Calculated properties

crystal	symmetry	system	theory	volume [Å³ per atom]	expt.
Cs$_4$Mg$_2$Cd$_2$Sb$_3$As	Fmm2	-	DFT-r2SCAN	35.6	-
Ca$_2$MgZnN	P4/mmm	-	SOGGA	20.0	-
NpN	P63/mmc	-	PET-OMat-S (machine-learned potential)	14.9	-
ScAgSe2	R-3m	-	SevenNet-0 (machine-learned potential)	22.3	-
HfZrTiSe$_6$	Cm	-	r²SCAN+rVV10	24.4	-
GaSb	Fm$\bar{3}$m	-	DFT-PBEsol	23.1	-
In$_2$GaAl$_2$BAs$_6$	P1	P1 atomic arrangement with 55% mixed pairs	DFT-r2SCAN	22.8	-
C$_6$H$_{11}$Cl$_3$O$_2$	P2$_1$/c	1 GPa	r²SCAN+D3(BJ)	9.3	C6H11Cl3O2 (P21/c) at ambient pressure: volume 10.45 Å³/atom (223 K, diffraction)
CSe$_2$	Pbcn	-	optB88-vdW	29.2	-
Cr2MoVN4	P-6m2	-1.5% biaxial strain in the (0001) plane	vdW-DF2	9.2	-
HfWN	P4/nmm	-	BEEF-vdW	13.4	-
Pb$_3$HgZn$_3$S$_7$	R3m	-	PET-OMat-S (machine-learned potential)	27.0	-
Sc$_4$TiCd$_5$	P4/mmm	-	MACE-MPA-0 (machine-learned potential)	21.6	-
K$_3$SbO$_4$	Imm2	-	DFT-HSE06	23.7	-
HfSSe	C2/m	6 GPa	rev-vdW-DF2	20.8	-
Mg2LaAs2	P-3m1	-	DFT-PBEsol	23.6	-